Q: What does r2SCAN give for GeRu2O6 (P-31m)?
A: The mean atomic volume is 10 A^3/atom.

Q: What does r2SCAN give for ScY₃As₃S (Amm2)?
A: The mean atomic volume is 23 A^3/atom.

Task: estimate the PET-OMat-S (machine-learned potential) result for Sc4RuIr3 (I4/mmm).
Answer: mean atomic volume 17 A^3/atom

Q: What does PET-OMat-S (machine-learned potential) give for InAuTe₄ (C2/m)?
A: The mean atomic volume is 31 A^3/atom.

Task: estimate the r2SCAN result for TiW5Sb2 (P-4m2).
Answer: mean atomic volume 17 A^3/atom

Q: What does HSE06 give for SnGaMg₆ (P4/mmm)?
A: The mean atomic volume is 21 A^3/atom.

Task: estimate the HSE12 result for GaIr₂Mg (Fm3̄m).
Answer: mean atomic volume 14 A^3/atom

Q: What does PET-OMat-S (machine-learned potential) give for Zn₂PdY₃ (P4/mmm)?
A: The mean atomic volume is 22 A^3/atom.

Q: What does PBEsol give for ThNF (R-3m) (+0.75% biaxial strain in the (0001) plane)?
A: The mean atomic volume is 15 A^3/atom.

Task: estimate the PBEsol result for Ba2CoAuN (P4/mmm) (at 3 GPa).
Answer: mean atomic volume 22 A^3/atom

Q: What does GAM give for CuAl2 (P2/m)?
A: The mean atomic volume is 14 A^3/atom.
As measured, CuAl2 (I4/mcm) has a volume of 14.96 Å³/atom (diffraction).

Q: What does BEEF-vdW give for YLaP₂ (P4/mmm)?
A: The mean atomic volume is 25 A^3/atom.

Task: estimate the SCAN+rVV10 result for HfIr2Pt (Cmmm).
Answer: mean atomic volume 15 A^3/atom

Task: estimate the BEEF-vdW result for In₃Ir₂ (P3̄m1).
Answer: mean atomic volume 20 A^3/atom

Q: What does HISS give for AlZn₃Y₂ (Cm)?
A: The mean atomic volume is 20 A^3/atom.

Task: estimate the PBEsol result for HgPbS₂ (Pmn2₁) (at a pressure of 1 GPa).
Answer: mean atomic volume 25 A^3/atom

Task: estimate the PET-OMat-S (machine-learned potential) result for HfZnGa2 (C2/m).
Answer: mean atomic volume 17 A^3/atom

Q: What does r2SCAN give for K₂HSCl (P2₁/m)?
A: The mean atomic volume is 26 A^3/atom.

Task: estimate the mBEEF result for L12 Mn₃Ge (Pm3̄m) (+1% isotropic strain within the (001) plane).
Answer: mean atomic volume 12 A^3/atom

Q: What does r2SCAN give for La₆Sb₃Se₂S (C2/m) (ε_[010] = +3%, uniaxial)?
A: The mean atomic volume is 32 A^3/atom.

Q: What does HSE06 give for AlGaB₂N₄ (Amm2)?
A: The mean atomic volume is 8 A^3/atom.

Q: What does PET-MAD-S 1.6 (machine-learned potential) give for AlMoW₄ (P4/mmm)?
A: The mean atomic volume is 16 A^3/atom.

Task: estimate the SCAN+rVV10 result for Mo₂WSe₂Te₄ (P3m1) (+2% isotropic strain within the (0001) plane).
Answer: mean atomic volume 25 A^3/atom

Q: What does SevenNet-0 (machine-learned potential) give for WLaF₆ (Fm3̄m)?
A: The mean atomic volume is 22 A^3/atom.

Task: estimate the r2SCAN result for Sn₄RhRu (I422).
Answer: mean atomic volume 20 A^3/atom

Q: What does r2SCAN give for tristrontium aluminate (I4/mmm) (-0.8% isotropic strain within the (001) plane)?
A: The mean atomic volume is 13 A^3/atom.

Q: What does r2SCAN+SOC give for MoHfGe (Pnma)?
A: The mean atomic volume is 17 A^3/atom.

Task: estimate the r2SCAN result for PtAlS₂ (R3̄m).
Answer: mean atomic volume 18 A^3/atom

Q: What does PBEsol give for Sn₂Ba (P3̄m1)?
A: The mean atomic volume is 34 A^3/atom.
As measured, Sn2Ba (P-3m1) has a volume of 34.65 Å³/atom (293 K, diffraction).

Q: What does SevenNet-l3i5+D3(BJ) (machine-learned potential) give for RbCsSb₂F₈ (C2) (remark: doubtful: it relaxed to a cell whose proportions differ from the given one's by over 8%)?
A: The mean atomic volume is 20 A^3/atom.

Task: estimate the LDA result for Al₂BaC₂ (P3̄m1).
Answer: mean atomic volume 15 A^3/atom

Q: What does PBEsol give for MoAu2Ag (P4/mmm)?
A: The mean atomic volume is 16 A^3/atom.